When a two-dimensional structure of ordered Bi2Se0.5S2.5 is calculated with r2SCAN+D3(BJ), the formation energy per atom is -0.38 eV per atom. We ran rev-vdW-DF2 on Ga2PCl (P-6m2) (remark: doubtful) and found that its m_e* is 0.61 m_0. When ordered Ge0.75Si0.25 (P3m1) ([0001] axis strained uniaxially by -0.5%) is calculated with PET-MAD-S 1.6 (machine-learned potential), the minimum optical phonon frequency ω_min at the Γ point (imaginary modes negative) is 71.74 cm^-1. When ZnO (F-43m) ([111] axis strained uniaxially by -3%) is calculated with GGA-PBEsol (remark: without LO-TO splitting), the top zone-centre optical mode is 395 cm^-1. Measurements on unstrained ZnO (P63mc) find a highest zone-centre phonon of 551.7 cm⁻¹ (single crystal, 10 K, inelastic neutron scattering).